First-principles data

Crystal; Symmetry; System; Functional; Cell volume per atom [Å^3/atom]; expt.
YScGaN3; P3m1; -2% biaxial strain in the (0001) plane; DFT-PBE; 12; -
PdNiSi; P3m1; +0.5% uniaxial strain along [1-100]; DFT-PBEsol; 13; -
fluorite-type barium chloride; -; +1.5% uniaxial strain along [001]; MACE-MPA-0 (machine-learned potential); 34; unstrained BaCl2 (Fm-3m): volume 32.95 Å³/atom (diffraction)
rutile TiO2; P42/mnm; at 4.5 GPa; Buckingham (force field); 10; TiO2 (P42/mnm) at ambient pressure: volume 10.38 Å³/atom (diffraction)
NaLiCr2F8; Immm; -; MACE-MPA-0 (machine-learned potential); 13; -
In6P5As; Cm; -2% uniaxial strain along [001]; DFT-PBEsol; 25; -
BaAlBO3F2; P-62c; -; DFT-PBEsol; 12; BaAlBO3F2 (P63/m): volume 12.12 Å³/atom (diffraction)
KYPdO3; Imm2; -; DFT-r2SCAN; 14; -
ScTaO4 (scandium tantalate); P-4m2; -; MACE-MPA-0 (machine-learned potential); 11; -
SmCoCu4Cd; R-3m; -; DFT-PBE; 16; -
HfZr3Mo2N6; P-3m1; +0.5% biaxial strain in the (11-20) plane; PET-MAD-S 1.6 (machine-learned potential); 12; -
rock-salt CaTe; Fm-3m; -; DFT-PBEsol; 31; volume 31.93 Å³/atom (diffraction)
Sn2Ge2SeTe3; Cm; -0.75% uniaxial strain along [001]; PET-OMat-S (machine-learned potential); 30; -
MnFePt3Ni3; P-4m2; -3% biaxial strain in the (001) plane; DFT-PBE; 13; -
VTi3Si2Ge2; Pm; -1.2% biaxial strain in the (010) plane; DFT-PBEsol; 14; -
Ge3Si3N8; P-6; +1% biaxial strain in the (0001) plane; PET-OMAD-S (machine-learned potential); 12; -
HfTi3VN5; Cm; +1% biaxial strain in the (100) plane; GFN1-xTB (tight binding); 9; -
zinc blende cadmium selenide; F-43m; -; DFT (LDA); 27; CdSe (P63mc): volume 28.05 Å³/atom (diffraction)
Sr2TiIrO6; I4/m; -; DFT-PBE; 12; -
BaVSb2; I4/mmm; -; DFT-PBEsol; 28; -
Zn2InAlO5; P6_3/mmc; +1% biaxial strain in the (0001) plane; MACE-MPA-0 (machine-learned potential); 12; -
WHfSe2Te2; P-6m2; -2% uniaxial strain along [11-20]; r2SCAN+D3(BJ); 25; -
InAlN2; P3m1; -; revTPSS; 13; -
VSiC2; P3m1; -; SevenNet-0 (machine-learned potential); 11; -